Computed values

According to PBEsol, SrIrIn2 (Cmcm) has an E_f of -0.41 eV/atom.
According to DD-r2SCANH, Te substituting for Mg in ilmenite-type MgGeO3 (R-3) (1 in 8) has a computed largest Eg near the Fermi energy of 3.808 eV and a computed energy separation between the highest filled and lowest empty states of 3.808 eV. When undoped MgGeO3 (Pbca) is measured, the optical gap is 5.68 eV (polycrystal, 295 K, diffuse reflectance).
According to PBEsol, Ta substituting for Sc (4-fold site) in Sc5Si2Sb (Fmmm) (1 in 20) has an energy of substitution of 0.45 eV.
At the PBEsol level, the (1 0 0) surface plane of Fe2ZrSi2 (I4/mmm, tetragonal) (7.6 Å thick) shows a surface energy σ of 2.88 J m⁻².